Computed values

compound, symmetry, expt., functional, remark, result
2H-BaMnO3, P6_3/mmc, "ordered moment 1.31 μB (for Mn, 1.7 K, neutron powder diffraction)", rSCAN, not the ground state, highest spin moment of any atom 2.832 μB
CaCu5-type LaNi5, P6/mmm, -, vdW-DF, doubtful: the smearing may have much effect on the result, spin polarization around the Fermi energy -23.06 %; highest spin moment of any atom 0.247 μB
ordered CdSe0.5Te0.5, P3m1, -, PBE+D3(BJ), -, enthalpy of formation -0.51 eV/atom
alpha-Zr, -, -, DFT (r2SCAN), -, electronic DOS in a window of about ±0.2 eV centered on the Fermi energy 0.843 states/eV per atom